Simulation summary

crystal	symmetry	system	theory	remark	highest zone-center phonon [cm-1]	measured
tetragonal barium titanium oxide	-	biaxial ε∥ = +2%, (001) plane	PET-OMat-S (machine-learned potential)	without LO-TO splitting	539	unstrained BaTiO3 (P4mm): highest zone-centre phonon = 515 cm⁻¹ (single crystal, Raman)
ordered Ge0.75Si0.25	P3m1	biaxial ε∥ = -1.2%, (0001) plane	MACE-MPA-0 (machine-learned potential)	without LO-TO splitting	342	-
CuAu-ordered Ga2SbAs	P-4m2	+3.38% shear strain between [110] and [001]	PET-MAD-S 1.6 (machine-learned potential)	without LO-TO splitting	248	-
BN	-	sheet, +2% biaxial strain in its plane	DFT-r2SCAN	without LO-TO splitting	1254	-
BiGaO3	I4/mcm	-	SevenNet-0 (machine-learned potential)	without LO-TO splitting	672	-
ordered AlAs0.5Sb0.5	R3m	-	DFT-r2SCAN	without LO-TO splitting	364	-
Al4AsP2Sb	Cm	-	GFN1-xTB (tight binding)	without LO-TO splitting	421	-
AlCo2Ni	Pmmm	-	PET-OMat-S (machine-learned potential)	without LO-TO splitting	321	-
antiperovskite CCdNi3	-	-	MACE-MPA-0 (machine-learned potential)	without LO-TO splitting	438	-
ordered W0.5Mo0.5S2	P-6m2	biaxial ε∥ = -2%, (0001) plane	PET-OMat-S+D3(BJ) (machine-learned potential)	without LO-TO splitting	465	-
CoIr2Si6	P-3m1	-	MACE-MPA-0 (machine-learned potential)	without LO-TO splitting	356	-
Cd2AsCl	P3m1	at 6 GPa	DFT-PBEsol	without LO-TO splitting	236	-
Mg2SSe	P-4m2	-0.8% uniaxial strain along [001]	DFT-PBEsol	without LO-TO splitting	324	-
1T-HfS2	P-3m1	+3.38% shear strain between [1-100] and [11-20]	optB88-vdW	without LO-TO splitting	327	unstrained HfS2 (1T, P-3m1): highest zone-centre phonon = 337.4 cm⁻¹ (single crystal, 300 K, Raman scattering)
dhcp copper	-	-	GFN1-xTB (tight binding)	without LO-TO splitting	148	-
2H-indium(III) arsenide	-	-	DFT-PBE	without LO-TO splitting	201	InAs (P63mc): highest zone-centre phonon = 217.2 cm⁻¹ (nanostructure, 78 K, Raman scattering)